First-principles data

trigonal WV2SiC4 (P3m1) / DFT-HSE06 / frequency of the lowest Γ-point optical mode (negative values denote imaginary frequencies): 86.82 cm^-1
tetragonal ZrCoNiSi2 (I-4m2), under uniaxial strain of +2% in the [001] direction / HISS / average DOS within approximately ±0.2 eV of the Fermi level: 0.223 states/eV per atom / spin polarisation in the vicinity of the Fermi level: 14.93 % / maximum spin magnetic moment on a single atom: 1.631 μ_B / strain energy: 3.571 meV per atom / uniaxial stress (tension positive): 4.270 GPa
tetragonal Hf3TaCN3 (P4/mmm) / HISS / computed E_gap: 0.00 eV
TiAl2 (Cmmm) / EAM (force field) / mean atomic volume: 17.1 A^3/atom; vs expt.: volume = 16.09 Å³/atom (diffraction)
chalcopyrite AgGaSe2, under uniaxial strain of +1.6% in the [110] direction / PET-OMAD-S+D3(BJ) (machine-learned potential) / strain energy: 0.997 meV per atom / uniaxial stress (tension positive): 0.833 GPa
Sb2Se2Te (Cm) / r2SCAN+D3(BJ) / lattice parameter a: 7.124 Å / b lattice parameter: 4.111 Å / cell length c: 10.14 Å / density: 6.087 g/cm³ / nearest-neighbor distance averaged over all atoms: 2.901 Å / mean bond length at the Sb site for 6-fold coordination: 2.940 Å
trigonal BaZnOTe (P3m1) / HISS+SOC / computed direct band gap: 2.992 eV / arithmetic mean of the Voigt and Reuss shear moduli: 21.49 GPa / E_Hill: 56.19 GPa / elastic stiffness coefficient c11: 95.06 GPa / elastic stiffness coefficient c12: 42.89 GPa / elastic stiffness coefficient c13: 29.21 GPa
orthorhombic K3SbS2Se2 (Fmm2) / DFT-PBEsol / average electronic part of the relative permittivity: 4.476 / long-wavelength refractive index n_∞ averaged over polarisation directions: 2.115